{"compound": "CsFeMo2O8", "space_group": "P-3m1, no. 164", "system": "neutral Mo vacancy defect (Vac_{Mo}), simulation box of 36 atoms", "method": "PBEsol", "remark": "not the ground state; doubtful", "calculated widest gap near the Fermi level [eV]": 0.444}
{"compound": "Na4MgGe2Se6", "space_group": "C2, no. 5", "system": "Ca substituting for Na (Ca_{Na}) (site 4 of 4), 1-in-8 replacement", "measured": "undoped Na4MgGe2Se6 (C2): band gap = 2.53 eV", "method": "HSE06", "calculated widest gap near the Fermi level [eV]": 2.366, "calculated gap between filled and empty levels [eV]": 0.000}
{"compound": "Tl2Hg3Se4", "space_group": "C2/c, no. 15", "measured": "optical gap = 1.57 eV (at an unstated temperature)", "method": "HSE06", "calculated widest gap near the Fermi level [eV]": 1.937, "calculated gap between filled and empty levels [eV]": 1.937}
{"compound": "CrPO5", "space_group": "Cc, no. 9", "system": "W substituting for Cr (W_{Cr}), 1-in-4 replacement", "method": "HSE06", "calculated widest gap near the Fermi level [eV]": 2.315, "calculated gap between filled and empty levels [eV]": 2.315, "net spin moment of the cell [μB]": 4, "largest spin moment on one atom [μB]": 1.670}
{"compound": "AgBSe2", "system": "Ge substituting for B (Ge_{B}) in a sheet, 1-in-8 replacement", "method": "PBEsol", "calculated widest gap near the Fermi level [eV]": 0.798, "calculated gap between filled and empty levels [eV]": 0.000}
{"compound": "Li2CaPbCl6", "space_group": "R3", "method": "CAM-B3LYP", "calculated widest gap near the Fermi level [eV]": 8.056, "calculated gap between filled and empty levels [eV]": 8.056}
{"compound": "Zn3S2Se", "space_group": "P63mc", "system": "Te substituting for S (site 1 of 2), 1 in 16", "method": "r2SCAN", "calculated widest gap near the Fermi level [eV]": 2.064, "calculated gap between filled and empty levels [eV]": 2.064}
{"compound": "In4PAs2Sb", "space_group": "I-4, no. 82", "system": "Si substituting for As (Si_{As}) (site 2 of 2), 1-in-8 replacement", "method": "HSE06", "calculated widest gap near the Fermi level [eV]": 0.468, "calculated gap between filled and empty levels [eV]": 0.000}
{"compound": "La2MoO6", "space_group": "I4_1/acd, no. 142", "measured": "optical gap = 3.65 eV (at an unstated temperature, by reflection spectroscopy, on a powder)", "method": "GW (G0W0 from PBEsol)", "calculated widest gap near the Fermi level [eV]": 4.624, "calculated gap between filled and empty levels [eV]": 4.624}
{"compound": "ringwoodite (Mg2SiO4)", "system": "Pb substituting for Mg (Pb_{Mg}), 1-in-8 replacement", "measured": "undoped Mg2SiO4 (forsterite, Pnma): band gap = 7.8 eV", "method": "DD-RSH-CAM", "calculated widest gap near the Fermi level [eV]": 4.779, "calculated gap between filled and empty levels [eV]": 4.779}
{"compound": "ordered Sc0.875Al0.125N", "space_group": "Pmmm, no. 47", "system": "P substituting for N (P_{N}) (site 1 of 4), 1-in-16 replacement", "method": "DD-PBE0", "calculated widest gap near the Fermi level [eV]": 0.539, "calculated gap between filled and empty levels [eV]": 0.539}
{"compound": "Lu2TaNbO8", "space_group": "P2, no. 3", "system": "neutral O vacancy defect (Vac_{O}) (site 4 of 4), simulation box of 24 atoms", "method": "DD-RSH-CAM", "calculated widest gap near the Fermi level [eV]": 3.638, "calculated gap between filled and empty levels [eV]": 2.810}